With rVV10, we obtain for BiGa3Se6 (space group Pm) (remark: without LO-TO splitting) a highest Γ-point phonon frequency of 271 cm⁻¹.
With SevenNet-0 (machine-learned potential), we obtain for LaAl2Ge2 (space group P-3m1) (remark: without LO-TO splitting) a highest Γ-point phonon frequency of 248 cm⁻¹.
Calculations on PtCu3 (space group C2/m) (fixed PtAu3 cell) with PBEsol (remark: without LO-TO splitting) yield a highest Γ-point phonon frequency of 114 cm⁻¹.
Calculations on CdSiF6 (space group Fm-3m) with PBEsol (remark: without LO-TO splitting) yield a highest Γ-point phonon frequency of 702 cm⁻¹.
With r²SCAN, we obtain for GaAl5SbAs5 (space group P3m1) (remark: without LO-TO splitting) a highest Γ-point phonon frequency of 388 cm⁻¹.
With HSE06, we obtain for CdAs2 (space group I4122) (-4.5% (110) biaxial strain, out-of-plane dimension fixed) (remark: without LO-TO splitting) a highest Γ-point phonon frequency of 281 cm⁻¹.
Calculations on Hf2SnPtSe8 (space group P2/m) (+2.4% uniaxial deformation along [100]) with rVV10 (remark: without LO-TO splitting) yield a highest Γ-point phonon frequency of 213 cm⁻¹.
Calculations on ZrSn3S8 (space group R-3m) (fixed ZrSn3Se8 cell) with r2SCAN+D3(BJ) (remark: without LO-TO splitting) yield a highest Γ-point phonon frequency of 313 cm⁻¹.
Calculations on Ag2ZnSiS2Se2 (space group Fmm2) (on the lattice of Ag2CdSiS2Se2) with r²SCAN (remark: without LO-TO splitting) yield a highest Γ-point phonon frequency of 434 cm⁻¹.
Calculations on VRh3 (space group Pm-3m) (-2.4% uniaxial strain along [001]) with HSE06 (remark: without LO-TO splitting) yield a highest Γ-point phonon frequency of 261 cm⁻¹.
With PBEsol, we obtain for Ruddlesden–Popper Ba3Hf2S7 (space group I4/mmm) (remark: without LO-TO splitting) a highest Γ-point phonon frequency of 383 cm⁻¹.
With MACE-MPA-0 (machine-learned potential), we obtain for V8N (space group Fm-3m) (remark: without LO-TO splitting) a highest Γ-point phonon frequency of 538 cm⁻¹.
Calculations on AgGeSb (space group P213) with PET-OMAD-S (machine-learned potential) (remark: without LO-TO splitting) yield a highest Γ-point phonon frequency of 187 cm⁻¹.
Experiment gives YTaO4 (C2/c) at ambient pressure a highest zone-centre phonon of 825 cm⁻¹ (powder, Raman at room temperature). Calculations on M-type YTaO4 (at p = 3 GPa) with PBEsol (remark: without LO-TO splitting) yield a highest Γ-point phonon frequency of 813 cm⁻¹.
With PBEsol, we obtain for Sr2OS (space group R-3m) (fixed Ba2OS cell) (remark: without LO-TO splitting) a highest Γ-point phonon frequency of 262 cm⁻¹.
Calculations on H3SBr (space group R3m) (+3% uniaxial deformation along [1-100], cell otherwise fixed) with optB88-vdW (remark: without LO-TO splitting) yield a highest Γ-point phonon frequency of 2179 cm⁻¹.
With PBEsol, we obtain for B2AsSb (space group P-4m2) ([100], [001] shear strain component = +4.5%) (remark: without LO-TO splitting) a highest Γ-point phonon frequency of 680 cm⁻¹.
Calculations on CN6O (space group Pnma) with rVV10 (remark: without LO-TO splitting) yield a highest Γ-point phonon frequency of 2179 cm⁻¹.
With PBEsol, we obtain for LuInSe2 (space group R3m) (+0.5% (0001) biaxial strain) (remark: without LO-TO splitting) a highest Γ-point phonon frequency of 163 cm⁻¹.
Calculations on Zr3Zn2In (space group P4/mmm) with MACE-MPA-0 (machine-learned potential) (remark: without LO-TO splitting) yield a highest Γ-point phonon frequency of 176 cm⁻¹.
With r²SCAN, we obtain for YRhTe (space group F-43m) (remark: without LO-TO splitting) a highest Γ-point phonon frequency of 184 cm⁻¹.
Calculations on BaMgCu2P2 (space group P-3m1) (+0.5% (11-20) biaxial strain) with PET-MAD-S 1.6 (machine-learned potential) (remark: without LO-TO splitting) yield a highest Γ-point phonon frequency of 268 cm⁻¹.
With r²SCAN, we obtain for Mn2Fe2HfZrSi4 (space group C222) (+3.6% shear strain between [010] and [001]) (remark: without LO-TO splitting) a highest Γ-point phonon frequency of 514 cm⁻¹.
With SevenNet-l3i5 (machine-learned potential), we obtain for purple plague (AuAl2) (space group Fm-3m) (+2.4% biaxial strain in the (001) plane) (remark: without LO-TO splitting) a highest Γ-point phonon frequency of 250 cm⁻¹.